| Compound | Symmetry | Case | Theory | Remark | Result | experiment |
|---|---|---|---|---|---|---|
| Ta6C2N | P312 | -0.75% biaxial strain in the (0001) plane | MACE-MPA-0 (machine-learned potential) | - | E_strained − E_unstrained 2.103 meV/atom; average in-plane stress (tensile positive) -3.284 GPa | - |
| Ge5Si3Sn2 | Cm | - | DFT (PBEsol) | - | mean atomic volume 24.0 Å³ per atom | - |
| Ag3CuNi2Sn2 | P-4m2 | - | BLYP | doubtful: it relaxed to a cell whose proportions differ from the given one's by over 8% | density of electronic states g(E) within roughly 0.2 eV on either side of the Fermi level 0.541 states/eV per atom | - |
| 1T-SnSe2 | P-3m1 | +2% biaxial strain in the (0001) plane | DFT-LDA | - | mean atomic volume 24.9 Å³ per atom | unstrained SnSe2 (P-3m1): volume = 25.73 Å³/atom (diffraction) |